{"formula": "GeSiO4", "sg": "Pmn21", "case": "+3% shear strain between [001] and [100]", "xc": "rigid-ion Morse (force field)", "remark": "without LO-TO splitting", "ω_max(Γ) [1/cm]": 1004}
{"formula": "In3GaSe2S2", "sg": "R3m", "case": "+3% biaxial strain in the (0001) plane", "xc": "PBE+D3(BJ)", "a-axis length [Å]": 3.997, "lattice parameter c [Å]": 47.47, "calculated density [g/cm3]": 4.825, "mean distance to the closest neighbouring atom [Å]": 2.583, "d_min(Ga–first shell) [Å]": 2.477, "longest Ga–X distance (X = first-shell neighbor) [Å]": 2.633}
{"formula": "ScInAl2O6", "sg": "P-3m1", "case": "at 9 GPa", "xc": "DFT (PBEsol)", "hole eff. mass (directional harmonic avg.) [mₑ]": 1.520}
{"formula": "alpha-GeTe", "sg": "R3m", "case": "+1.6% biaxial strain parallel to (0001), zero out-of-plane strain", "xc": "PET-MAD-S 1.6 (machine-learned potential)", "remark": "without LO-TO splitting", "ω_max(Γ) [1/cm]": 144, "measured": "unstrained GeTe (rhombohedral, R3m): highest zone-centre phonon = 123 cm⁻¹ (A1 mode, Raman)"}
{"formula": "C15 CaAl₂", "sg": "Fd3̄m", "case": "pressure: 2 GPa", "xc": "PBEsol+D3", "electronic density of states near the Fermi level (within about 0.2 eV) [states/eV per atom]": 0.441}
{"formula": "BiSbI", "sg": "Cm", "xc": "PET-OMAD-S+D3(BJ) (machine-learned potential)", "remark": "doubtful: the cell is unstable against strain in DFT", "G_VRH [GPa]": 15.72, "VRH-averaged elastic modulus E [GPa]": 40.91}
{"formula": "K₂AuF₄", "sg": "C2/m", "xc": "DFT (PBE)", "calculated bandgap [eV]": 0.00}
{"formula": "Mn₃Ni", "sg": "Pm3̄m", "xc": "MACE-MPA-0 (machine-learned potential)", "bulk elastic modulus [GPa]": 116}
{"formula": "NaF", "sg": "F4̄3m", "xc": "DFT-LDA", "volume per atom [Å^3/atom]": 15.4, "measured": "NaF (Fm-3m): volume = 12.44 Å³/atom (303 K, diffraction)"}
{"formula": "Cs₂LiBiCl₆", "sg": "Fm3̄m", "case": "pressure: 4 GPa", "xc": "SevenNet-l3i5 (machine-learned potential)", "volume per atom [Å^3/atom]": 27.0}
{"formula": "ZnCl₂", "sg": "P4₂/nmc", "xc": "r²SCAN+D3(BJ)", "second-order elastic constant C33 [GPa]": 21.39, "second-order elastic constant C44 [GPa]": 11.32, "Poisson's ratio (Hill)": 0.282}
{"formula": "Ti3MoSi8", "sg": "C222", "xc": "DFT-LDA", "formation enthalpy [eV/atom]": -0.66}
{"formula": "BaFe₂SnO₆", "sg": "P4/mmm", "xc": "DFT (PBEsol)", "volume per atom [Å^3/atom]": 11.2}
{"formula": "ordered AlP₀.₅As₀.₅", "sg": "P4̄m2", "case": "shear strain of +5.4% between the [100] and [001] directions", "xc": "PET-MAD-S 1.6 (machine-learned potential)", "remark": "without LO-TO splitting", "ω_max(Γ) [1/cm]": 418}
{"formula": "CuCrS₂", "sg": "R3m", "case": "+2% isotropic strain within the (0001) plane", "xc": "DFT-LDA", "magnetic moment per atom [Bohr magnetons per atom]": 0.75}
{"formula": "SrCoCO₂", "sg": "P4/mmm", "xc": "PET-OMat-S (machine-learned potential)", "lowest optical phonon frequency at Γ (imaginary shown as negative) [1/cm]": -199.8}
{"formula": "Ba3Zr2TiO9", "sg": "P4/mmm", "case": "+0.5% uniaxial strain along [110]", "xc": "DFT (r2SCAN)", "elastic strain energy [meV/atom]": 0.232, "uniaxial tensile stress (negative in compression) [GPa]": 1.279}
{"formula": "NbP", "sg": "I4₁md", "xc": "PBE0", "calculated bandgap [eV]": 0.00, "measured": "band gap = 0 eV (a metal, no gap)"}
{"formula": "ZrTa₂MoSi₈", "sg": "C222", "xc": "PET-OMAD-S (machine-learned potential)", "formation enthalpy [eV/atom]": -0.57}
{"formula": "LiPt₂S₃", "sg": "R3̄m", "xc": "PET-OMAD-S (machine-learned potential)", "second-order elastic constant C44 [GPa]": 3.50, "Poisson's ratio (Hill)": 0.368}
{"formula": "PtAs₂", "sg": "Pnnm", "xc": "DFT (PBEsol)", "lowest optical phonon frequency at Γ (imaginary shown as negative) [1/cm]": 94.47}
{"formula": "BiSbTe₃", "case": "ultrathin sheet, under an in-plane biaxial strain of -3%", "xc": "r²SCAN+D4", "remark": "doubtful", "IP [eV]": 4.94}
{"formula": "Y₃SiN₄Br", "sg": "P4̄3m", "case": "shear strain of +4.5% between the [110] and [001] directions", "xc": "DFT (PBE)", "calculated bandgap [eV]": 1.80}
{"formula": "FeTaS₄", "sg": "P6̄m2", "xc": "WC", "magnetic moment per atom [Bohr magnetons per atom]": 0.24}
{"formula": "SnZnO2", "sg": "P4mm", "xc": "optB88-vdW", "hole eff. mass (directional harmonic avg.) [mₑ]": 0.905}
{"formula": "ordered Ge₀.₅Si₀.₅C", "sg": "P3m1", "case": "+1.2% isotropic strain within the (112̄0) plane", "xc": "GFN1-xTB (tight binding)", "elastic strain energy [meV/atom]": 4.353, "direction-averaged in-plane stress σ_ip (positive for tension) [GPa]": 4.833}
{"formula": "TiCoNi₂Al₄", "sg": "Pm", "xc": "WC", "volume per atom [Å^3/atom]": 14.0}
{"formula": "CdSn₂ZnO₄", "sg": "P4mm", "xc": "PBE+D3(BJ)", "calculated density [g/cm3]": 6.502, "mean distance to the closest neighbouring atom [Å]": 2.159, "a-axis length [Å]": 3.953, "lattice parameter c [Å]": 7.831, "Cd-site bond length averaged over the 4 nearest neighbours [Å]": 2.235}
{"formula": "ZrSnSe4", "case": "sheet", "xc": "DFT (r2SCAN)", "work function Φ [eV]": 6.02}
{"formula": "HfMo₂N₃", "sg": "C2/m", "case": "+1.6% isotropic strain within the (010) plane", "xc": "DFT (PBEsol)", "longest Mo–X distance (X = first-shell neighbor) [Å]": 2.254, "perpendicular strain ε_⊥ along the (010) normal [%]": -1.190}
{"formula": "MoRe₆Co", "sg": "P6̄m2", "xc": "DFT (PBEsol)", "remark": "doubtful: the average over energy may be far from the value at the Fermi level itself, and can even change the other way", "electronic density of states near the Fermi level (within about 0.2 eV) [states/eV per atom]": 0.837}
{"formula": "Ti₄Mo₂CN", "sg": "P3̄m1", "xc": "rSCAN", "electronic density of states near the Fermi level (within about 0.2 eV) [states/eV per atom]": 0.834}